{"compound": "Nb2TiC3", "space_group": "C2/m, monoclinic", "method": "r²SCAN", "mean atomic volume [Å³ per atom]": 10.9}
{"compound": "InV2O5", "space_group": "Cmcm", "method": "r2SCAN+U", "mean atomic volume [Å³ per atom]": 12.1}
{"compound": "Ga2SnGeSe6", "space_group": "Fdd2", "method": "r2SCAN+rVV10", "mean atomic volume [Å³ per atom]": 27.1}
{"compound": "SnLi2S3", "space_group": "C2/c, monoclinic", "measured": "volume = 18.06 Å³/atom (296 K, diffraction)", "method": "r2SCAN+rVV10", "mean atomic volume [Å³ per atom]": 18.0}
{"compound": "GaAuO2", "space_group": "R-3m, rhombohedral", "method": "r²SCAN", "mean atomic volume [Å³ per atom]": 12.0}
{"compound": "FeHoO3", "space_group": "Pnma, orthorhombic", "measured": "volume = 11.22 Å³/atom (diffraction)", "method": "r2SCAN+U", "mean atomic volume [Å³ per atom]": 11.1}
{"compound": "Al4Hf4C7", "space_group": "P-3m1, trigonal", "method": "r²SCAN", "mean atomic volume [Å³ per atom]": 12.0}
{"compound": "La3Ge2Si2", "space_group": "C2/m, monoclinic", "method": "r²SCAN", "mean atomic volume [Å³ per atom]": 25.1}
{"compound": "GaTa5B2", "space_group": "I4/mcm, tetragonal", "method": "r²SCAN", "mean atomic volume [Å³ per atom]": 14.3}
{"compound": "Sn2AuLa", "space_group": "P2_1/m, monoclinic", "method": "r²SCAN", "mean atomic volume [Å³ per atom]": 26.7}
{"compound": "Pt2TlBi", "space_group": "P-6m2", "method": "rev-vdW-DF2", "mean atomic volume [Å³ per atom]": 22.4}
{"compound": "MnTi3B4", "space_group": "Pm, monoclinic", "system": "spin polarisation off", "method": "r²SCAN", "mean atomic volume [Å³ per atom]": 9.8}
{"compound": "Sr2NbO4", "space_group": "I4/mmm", "method": "r²SCAN", "mean atomic volume [Å³ per atom]": 14.6}
{"compound": "CuYTe2", "space_group": "P2/m, monoclinic", "method": "r²SCAN", "mean atomic volume [Å³ per atom]": 28.0}
{"compound": "GaIn3O6", "space_group": "Ia-3, cubic", "method": "r²SCAN", "mean atomic volume [Å³ per atom]": 12.3}
{"compound": "NbAs2", "space_group": "C2/m, monoclinic", "measured": "volume = 18.01 Å³/atom (295 K, diffraction)", "method": "r²SCAN", "mean atomic volume [Å³ per atom]": 18.2}
{"compound": "SmFe2Al", "space_group": "Pmma", "method": "r²SCAN", "mean atomic volume [Å³ per atom]": 17.9}
{"compound": "CdNaAs", "space_group": "Pnma, orthorhombic", "measured": "volume = 22.71 Å³/atom (diffraction)", "method": "r2SCAN+rVV10", "mean atomic volume [Å³ per atom]": 22.2}
{"compound": "Cs3AlTe3", "space_group": "P21/c", "measured": "volume = 44.95 Å³/atom (293 K, diffraction)", "method": "r2SCAN+rVV10", "mean atomic volume [Å³ per atom]": 44.3}
{"compound": "MnFeCo2", "space_group": "P4/mmm", "method": "r²SCAN", "mean atomic volume [Å³ per atom]": 11.5}
{"compound": "MgSrSi", "space_group": "Pnma, orthorhombic", "method": "LAK", "mean atomic volume [Å³ per atom]": 25.3}
{"compound": "P", "space_group": "C2/m", "measured": "P (Cmce): volume = 19.03 Å³/atom (293 K, diffraction)", "method": "r2SCAN+D4", "mean atomic volume [Å³ per atom]": 26.1}
{"compound": "VLiRb2S4", "space_group": "Fddd, orthorhombic", "measured": "volume = 27.53 Å³/atom (diffraction)", "method": "r2SCANh", "mean atomic volume [Å³ per atom]": 28.1}
{"compound": "RbLiMoO4", "space_group": "Cc", "method": "r²SCAN", "mean atomic volume [Å³ per atom]": 18.4}
{"compound": "Cr2Sr3O7", "space_group": "I4/mmm, tetragonal", "method": "r2SCAN+U", "mean atomic volume [Å³ per atom]": 12.2}
{"compound": "Mg2BaO3", "space_group": "C2/m, monoclinic", "method": "r²SCAN", "mean atomic volume [Å³ per atom]": 15.8}
{"compound": "Sr4H7", "space_group": "P-43m, cubic", "method": "r²SCAN", "mean atomic volume [Å³ per atom]": 18.4}
{"compound": "Al3Fe5B2", "space_group": "P4/mbm, tetragonal", "method": "r²SCAN", "mean atomic volume [Å³ per atom]": 10.7}
{"compound": "Sn4AuRb3", "space_group": "Pmmn, orthorhombic", "method": "r²SCAN", "mean atomic volume [Å³ per atom]": 39.8}
{"compound": "AgSrP", "space_group": "P6_3/mmc, hexagonal", "measured": "volume = 23.09 Å³/atom (diffraction)", "method": "r2SCAN+rVV10", "mean atomic volume [Å³ per atom]": 22.9}
{"compound": "La2FeGa10", "space_group": "I4/mmm", "method": "r²SCAN", "mean atomic volume [Å³ per atom]": 19.3}
{"compound": "Sn2Te5", "space_group": "R3m, rhombohedral", "method": "rev-vdW-DF2", "mean atomic volume [Å³ per atom]": 32.5}